When GeSnO$_{4}$ (space group Cmmm) is calculated with GW (G0W0 from PBE), the calculated E$_{gap}$ is 2.6 eV.
We ran HSE06@PBE on Sr$_{2}$BiTaO$_{6}$ (space group I4/m) and found that its calculated E$_{gap}$ is 3.9 eV.
We ran HSE06@PBE on TlO$_{4}$I (space group F$\bar{4}$3m) and found that its calculated E$_{gap}$ is 4.7 eV.
We ran DFT (r2SCAN) on WMoS2Se2 (space group P-6m2) (-1.5% biaxial strain in the (0001) plane) and found that its calculated E$_{gap}$ is 1.0 eV. In the lab, WMoS2Se2 (alloy, P63/mmc) shows an optical gap of 1.74 eV (nanostructure, UV-Vis absorbance).
We ran PW91 on Al$_{4}$AsPSb$_{2}$ (space group Pm) (ordering with Pm symmetry, 46% of pairs unlike) and found that its calculated E$_{gap}$ is 0.7 eV.
We ran HSE06@PBE on SbBN$_{2}$ (space group P$\bar{3}$m1) (under uniaxial strain of +4.5% in the [0001] direction, other dimensions fixed) and found that its calculated E$_{gap}$ is 2.4 eV.
We ran DFT-PBE on Rb$_{2}$PtC$_{2}$ (space group P$\bar{3}$m1) and found that its calculated E$_{gap}$ is 1.1 eV.
We ran PBE+D3 on AlPS$_{2}$Te$_{2}$ (space group C2) and found that its calculated E$_{gap}$ is 0.7 eV.